Simulation summary

tetragonal Cs2PbSi in I-42d by DFT (r2SCAN) => volume 43.2 Å³/atom
NaSbO2 in C2/c by DFT (r2SCAN) => volume 15.5 Å³/atom
monoclinic BS in P2/m by DFT (r2SCAN) => volume 13.8 Å³/atom
rhombohedral Be7Cu5Ni in R3m by DFT (r2SCAN) => volume 9.3 Å³/atom
orthorhombic In4MgP4Te in Imm2 by r²SCAN+rVV10 => volume 26.9 Å³/atom
trigonal Ga2HgSe2Si6 in P-3m1 by r²SCAN+rVV10 => volume 22.9 Å³/atom
Tl2In10Sn3Te19 in C2 by r²SCAN+rVV10 => volume 35.9 Å³/atom
orthorhombic Al3GaSb8Te10Zn12 in P21212 by r²SCAN+rVV10 => volume 29.1 Å³/atom
hexagonal C2MoTi in P63/mmc by DFT (r2SCAN) => volume 10.1 Å³/atom
monoclinic NRu2Y4Zr in C2/c by DFT (r2SCAN) => volume 21.2 Å³/atom
monoclinic Li4NbO4 in P2/c by DFT (r2SCAN) => volume 10.5 Å³/atom
KNbMo2Si6N12 in P63/mcm by DFT (r2SCAN) => volume 12.0 Å³/atom
orthorhombic Ag4Bi2O5 in Pnna by r²SCAN+rVV10 => volume 16.0 Å³/atom; vs experiment: volume 16.22 Å³/atom (diffraction)
trigonal BiSb2Sc3 in P-3m1 by DFT (r2SCAN) => volume 26.0 Å³/atom
SrCu3O4 in Pm-3n by hybrid DFT (HSE06) => volume 11.4 Å³/atom
cubic OsTeZr in F-43m by r²SCAN+rVV10 => volume 20.9 Å³/atom